compound  symmetry  system  theory  remark  magnetic moment [Bohr magnetons per atom]  measured
FeS (iron monosulfide)  P-6m2  same cell size and shape as TiS  DFT-r2SCAN  -  1.92  -
TiFe<sub>4</sub>Ir  F-43m  two-up, two-down spin sequence  HISS  -  0.00  -
TiRhCoCu  Pmmm  -  mBEEF  -  0.22  -
VPt<sub>3</sub>  Pm-3m  -  r2SCAN+SOC  doubtful  0.34  saturation moment per atom = 0.025 μB (4.2 K, high-field magnetization to 150 kOe)